Calculated properties

DFT (r2SCAN) run on Mn5Si3-type Zr5Si3 (P63/mcm), Si-site Fe, 1/12 substitution finished: unit-cell parameter a = 7.989 Å, lattice parameter c = 5.595 Å, average of the 11 shortest interatomic distances from the doping site = 2.910 Å, relative change in volume per atom = 0.212 %
DFT (r2SCAN) run on Ba3MnSn2O9 (P-3m1) finished: unit-cell parameter a = 5.732 Å, lattice parameter c = 7.020 Å
hybrid DFT (HSE06) run on barium orthosilicate (P21/m) finished: unit-cell parameter a = 5.845 Å, length of lattice vector b = 5.720 Å, lattice parameter c = 7.791 Å, volumetric mass density = 4.799 g cm⁻³, average nearest-neighbor distance ⟨dNN⟩ = 1.922 Å, cell angle beta (conventional cell) = 103.1 °; vs experiment: Ba2SiO4 (Pnma): density 5.4 g/cm³
HSE06+D3 run on AgBiOS (P4/nmm) finished: unit-cell parameter a = 3.920 Å, lattice parameter c = 9.061 Å, volumetric mass density = 8.704 g cm⁻³, average nearest-neighbor distance ⟨dNN⟩ = 2.489 Å, mean bond length at the Bi site for 4-fold coordination = 2.317 Å; vs experiment: a = 3.913, c = 9.228 Å (tetragonal ZrSiCuAs type, powder XRD)
DFT (r2SCAN) run on YZrGe (P4/nmm) finished: unit-cell parameter a = 4.193 Å, lattice parameter c = 7.923 Å, volumetric mass density = 6.025 g cm⁻³, average nearest-neighbor distance ⟨dNN⟩ = 2.984 Å, minimum interatomic distance = 2.955 Å
DFT (r2SCAN) run on B8 aluminum arsenide, As-site O, 1/18 substitution finished: unit-cell parameter a = 3.725 Å, lattice parameter c = 5.990 Å, relative change in volume per atom = -0.492 %
DFT (r2SCAN) run on CaRh2GaSi (I4mm), Ga-site Sn, 1/5 substitution finished: unit-cell parameter a = 4.161 Å, lattice parameter c = 10.22 Å, average of the 5 shortest interatomic distances from the doping site = 2.609 Å, relative change in volume per atom = 1.871 %
DFT (r2SCAN) run on L12 Pd3Sn, Sn-site Mn, 1/8 substitution finished: unit-cell parameter a = 3.991 Å, average of the 12 shortest interatomic distances from the doping site = 2.805 Å, relative change in volume per atom = -0.811 %
hybrid DFT (HSE06) run on Sr2Bi2O7 (Imma), Sb substituting for Bi (site 1 of 2), 1 in 8 finished: unit-cell parameter a = 7.735 Å, length of lattice vector b = 10.73 Å, lattice parameter c = 7.855 Å, average of the 6 shortest interatomic distances from the doping site = 2.000 Å, relative change in volume per atom = -1.184 %
r2SCAN+D3(BJ) run on ZrW2MoS8 (Pmm2) finished: unit-cell parameter a = 3.246 Å, length of lattice vector b = 12.26 Å, lattice parameter c = 5.687 Å, volumetric mass density = 5.953 g cm⁻³, average nearest-neighbor distance ⟨dNN⟩ = 2.425 Å, mean bond length at the S site for 3-fold coordination = 2.446 Å
DFT (r2SCAN) run on Sr2Pd4CuGe3 (C222) finished: unit-cell parameter a = 6.181 Å, length of lattice vector b = 6.213 Å, lattice parameter c = 10.12 Å
DFT-PBEsol run on K3Ag3Os3I2Cl16 (P1), middle impurity pair finished: unit-cell parameter a = 9.210 Å, length of lattice vector b = 9.523 Å, lattice parameter c = 9.380 Å, minimum distance between the two iodine atoms = 3.939 Å
DFT (r2SCAN) run on Y2FePt3Si4 (C222), Y-site La, 1/6 substitution finished: unit-cell parameter a = 5.781 Å, length of lattice vector b = 5.786 Å, lattice parameter c = 9.995 Å, average of the 16 shortest interatomic distances from the doping site = 3.207 Å, relative change in volume per atom = 1.196 %
DFT (r2SCAN) run on L10 VIr (P4/mmm), Ga substituting for Ir, 6.25% Ga finished: unit-cell parameter a = 2.728 Å, lattice parameter c = 3.670 Å, average of the 12 shortest interatomic distances from the doping site = 2.728 Å, relative change in volume per atom = 0.072 %
DFT (r2SCAN) run on Sr2IrAuC (P4/mmm), C-site B, 1/6 substitution finished: unit-cell parameter a = 5.494 Å, lattice parameter c = 3.866 Å, average of the 2 shortest interatomic distances from the doping site = 2.003 Å, relative change in volume per atom = 1.019 %
DFT (r2SCAN) run on Ti2AlC MAX phase (P63/mmc), Y substituting for Ti, 1 in 16 finished: unit-cell parameter a = 3.087 Å, lattice parameter c = 13.86 Å, average of the 3 shortest interatomic distances from the doping site = 2.362 Å, relative change in volume per atom = 3.178 %
DFT (r2SCAN) run on TiRh7 (Fm-3m) finished: unit-cell parameter a = 7.618 Å
DFT (r2SCAN) run on LiGaMn2O6 (R3), O-site N (site 1 of 2), 8.33% N doping (remark: doubtful) finished: unit-cell parameter a = 4.911 Å, lattice parameter c = 13.14 Å, average of the 4 shortest interatomic distances from the doping site = 2.031 Å, relative change in volume per atom = 0.655 %
DFT (r2SCAN) run on cubic potassium hexafluoromanganate, K-site Cs, 1/8 substitution finished: unit-cell parameter a = 8.248 Å, average of the 12 shortest interatomic distances from the doping site = 3.041 Å, relative change in volume per atom = 4.888 %
DFT (r2SCAN) run on wurtz-kesterite Li2CoSnS4, Li-site Zn (site 2 of 2), 1/8 substitution finished: unit-cell parameter a = 6.358 Å, lattice parameter c = 10.12 Å, average of the 4 shortest interatomic distances from the doping site = 2.363 Å, relative change in volume per atom = -0.676 %
hybrid DFT (HSE06) run on zinc orthotitanate (P4322) finished: unit-cell parameter a = 6.005 Å, lattice parameter c = 8.400 Å; vs experiment: a = 6.007, c = 8.415 Å (powder XRD)
DFT (r2SCAN) run on KB3S5 (P1), S-site Te (site 2 of 5), 1/20 substitution finished: unit-cell parameter a = 5.486 Å, length of lattice vector b = 6.079 Å, lattice parameter c = 6.296 Å, average of the 2 shortest interatomic distances from the doping site = 2.170 Å, relative change in volume per atom = 3.017 %
DFT-PBEsol run on scheelite-type yttrium orthovanadate (I41/a), Y-site Gd, 1/4 substitution finished: unit-cell parameter a = 5.015 Å, lattice parameter c = 11.17 Å, average of the 8 shortest interatomic distances from the doping site = 2.375 Å, relative change in volume per atom = 0.772 %
DFT (r2SCAN) run on L12 VRh3, vanadium-site Cu, 1/8 substitution finished: unit-cell parameter a = 3.772 Å, average of the 12 shortest interatomic distances from the doping site = 2.691 Å, relative change in volume per atom = -0.116 %
hybrid DFT (HSE06) run on H2MnPCO6 (C2/m), Mn-site Cd, 1/4 substitution finished: unit-cell parameter a = 6.121 Å, length of lattice vector b = 15.22 Å, lattice parameter c = 5.513 Å, average of the 6 shortest interatomic distances from the doping site = 2.318 Å, relative change in volume per atom = 1.959 %
DFT (r2SCAN) run on Lu2TiSiO7 (Cm), O-site S (site 3 of 5), 1/21 substitution finished: unit-cell parameter a = 6.916 Å, length of lattice vector b = 8.828 Å, lattice parameter c = 5.004 Å, average of the 2 shortest interatomic distances from the doping site = 2.228 Å, relative change in volume per atom = 1.397 %
hybrid DFT (HSE06) run on Cs2GeAs2 (Ibam), As-site Se, 1/12 substitution finished: unit-cell parameter a = 7.713 Å, length of lattice vector b = 14.68 Å, lattice parameter c = 6.711 Å, average of the 2 shortest interatomic distances from the doping site = 2.836 Å, relative change in volume per atom = 0.745 %
DFT (r2SCAN) run on KMnF3 (Pnma), O substituting for F (3-fold site), 8.33% O (remark: not the ground state) finished: unit-cell parameter a = 5.783 Å, length of lattice vector b = 8.364 Å, lattice parameter c = 5.783 Å, average of the 2 shortest interatomic distances from the doping site = 1.871 Å, relative change in volume per atom = -4.039 %
DFT (r2SCAN) run on dirubidium tetrachlorochromate (I4/mmm) finished: unit-cell parameter a = 5.036 Å, lattice parameter c = 15.92 Å, volumetric mass density = 2.999 g cm⁻³, average nearest-neighbor distance ⟨dNN⟩ = 2.706 Å, minimum interatomic distance = 2.440 Å; vs experiment: a = 5.142, c = 15.769 Å (diffraction); Rb2CrCl4 (phase not stated): density 2.91 g/cm³
DFT (r2SCAN) run on ZnIn3AsSe4 (P1) finished: unit-cell parameter a = 5.865 Å, length of lattice vector b = 7.154 Å, lattice parameter c = 7.196 Å
DFT (r2SCAN) run on HfCo2Ga (P4/mmm) finished: unit-cell parameter a = 4.027 Å, lattice parameter c = 3.303 Å
DFT (r2SCAN) run on CaAg2 (Imma), Hf substituting for Ca, 1 in 8 finished: unit-cell parameter a = 4.654 Å, length of lattice vector b = 7.094 Å, lattice parameter c = 8.131 Å, average of the 16 shortest interatomic distances from the doping site = 3.356 Å, relative change in volume per atom = -2.976 %